revPBE predicts that DyCuGe (P6₃mc) has an a-axis length of 4.279 Å and a c-axis lattice parameter of 7.387 Å. When DyCuGe (P63mc) is measured, a = 4.231, c = 7.179 Å (polycrystal, 300 K, powder XRD).
revPBE+D3 gives zinc-blende BP an a-axis length of 4.485 Å. As measured, it has a = 4.54 Å (cubic).
optB86b-vdW gives wurtz-stannite Cu₂ZnSiS₄ an a-axis length of 7.329 Å, a lattice parameter b of 6.420 Å and a c-axis lattice parameter of 6.138 Å. Experimentally, it has a = 7.437, b = 6.4, c = 6.139 Å (296 K, diffraction, on the paper's own axes).
vdW-DF2 predicts that Li₂EuGeS₄ (I4̄2m) has an a-axis length of 6.619 Å and a c-axis lattice parameter of 8.089 Å. Experiment gives Li2EuGeS4 (I-42m) a = 6.545, c = 7.696 Å.
PBEsol gives cotunnite-type SrH2 (Pnma) an a-axis length of 6.245 Å and a c-axis lattice parameter of 7.192 Å. Experimentally, it has a = 6.382, b = 3.874, c = 7.322 Å (powder X-ray diffraction, on the paper's own axes).
r2SCAN+D4 predicts that cubic SiP₂O₇ (Pa3̄) has an a-axis length of 7.640 Å. In the lab, it shows a = 7.475 Å (cubic).
optB86b-vdW predicts that chalcopyrite LiInTe2 (I-42d) has an a-axis length of 6.484 Å and a c-axis lattice parameter of 12.700 Å. In the lab, it shows a = 6.398, c = 12.46 Å.
rev-vdW-DF2 gives SbSeI (Pnma) an a-axis length of 8.742 Å, a lattice parameter b of 4.146 Å and a c-axis lattice parameter of 10.542 Å. When it is measured, a = 8.708, b = 4.131, c = 10.422 Å (on the paper's own axes).